Q: What does rSCAN give for Fe3Co2Ni7 [Pmmm]?
A: The magnetization M is 1.44 Bohr magnetons per atom.

Q: What does DFT-PBE give for cubic Ti6Co16Si7 [Fm-3m, No. 225]?
A: The largest single-site spin moment (m_max) is 0.000 Bohr magnetons.

Q: What does DFT-PBEsol give for trigonal BeCdNCl [P3m1, No. 156] (under 10 GPa pressure)?
A: The lattice constant a is 3.439 Å, the unit-cell parameter c is 5.816 Å, the mass density is 4.764 g/cc, the average distance from each atom to its closest neighbor is 1.826 Å, the minimum first-shell distance around Cd is 2.104 Å and the longest Cd bond length in the first coordination shell is 2.104 Å.

Task: estimate the DFT (LDA) result for trigonal ordered WS0.75Se1.25 [P3m1, No. 156].
Answer: m_e* 0.50 m0

Task: estimate the DFT-PBE result for Lu2Sc2Sn3 [P-6m2] (at 6 GPa) (remark: doubtful).
Answer: N(E) within ~0.2 eV of E_F 0.567 states/eV per atom

Task: estimate the HSE06@PBE result for a sheet of Sn2S3Se (+2% biaxial strain in its plane) (remark: doubtful).
Answer: CBM depth below vacuum 4.99 eV

Task: estimate the GFN1-xTB (tight binding) result for PbC7 [P-6m2] (remark: doubtful: it relaxed to a cell whose proportions differ from the given one's by over 8%).
Answer: calculated energy band gap 0.00 eV

Task: estimate the DFT-PBEsol result for monoclinic Al3PAsSb [Cm, No. 8].
Answer: mass density 3.577 g/cc, average distance from each atom to its closest neighbor 2.435 Å, lattice constant a 13.51 Å, lattice parameter b 4.075 Å, unit-cell parameter c 5.754 Å and conventional unit cell angle β 115.2 deg

Task: estimate the DFT-PBEsol result for half-Heusler TiNiSi.
Answer: cell volume per atom 14.0 Å3/atom
Measurements on TiNiSi (Pnma) find a volume of 13.19 Å³/atom (diffraction).

Task: estimate the rev-vdW-DF2 result for Mo2STe3 [P-3m1] (-1.5% biaxial strain in the (0001) plane).
Answer: E(ε) − E(0) 5.941 meV/atom and mean in-plane normal stress in the tension-positive convention -2.662 GPa

Q: What does DFT-r2SCAN give for rhombohedral ordered Ga0.6Al0.4N [R3m, No. 160]?
A: The lattice constant a is 3.147 Å, the unit-cell parameter c is 38.56 Å, the mass density is 5.018 g/cc, the average distance from each atom to its closest neighbor is 1.915 Å, the minimum first-shell distance around Ga is 1.935 Å and the longest Ga bond length in the first coordination shell is 1.963 Å.

Task: estimate the DFT-PBE result for C1b MnNiSb.
Answer: cell volume per atom 17.2 Å3/atom
Experiment gives it a volume of 17.16 Å³/atom (diffraction).

Task: estimate the DFT-PBEsol result for orthorhombic CGeSi4 [Imm2, No. 44] ([100] axis strained by +3%, remaining dimensions unchanged).
Answer: average distance from each atom to its closest neighbor 2.189 Å, minimum first-shell distance around Ge 2.342 Å and longest Ge bond length in the first coordination shell 2.345 Å

Q: What does DFT-PBE give for monoclinic ordered CdS0.5Se0.5 [Cm, No. 8] (biaxial ε_∥ = -0.5%, (100) plane)?
A: The m_e* is 0.09 m0.

Task: estimate the DFT-PBEsol result for Sr3BPO3 [P63/mmc] (on the lattice of Ba3BPO3).
Answer: C33 49.56 GPa, C44 22.76 GPa, ν_VRH 0.189, polycrystalline longitudinal sound velocity 4.342 km s⁻¹, polycrystalline transverse sound velocity 2.688 km s⁻¹ and elastic Debye temperature θ_D 316.8 K

Task: estimate the DFT (LDA) result for cubic Cs3Bi [Fm-3m, No. 225] (under 2 GPa pressure).
Answer: cell volume per atom 40.0 Å3/atom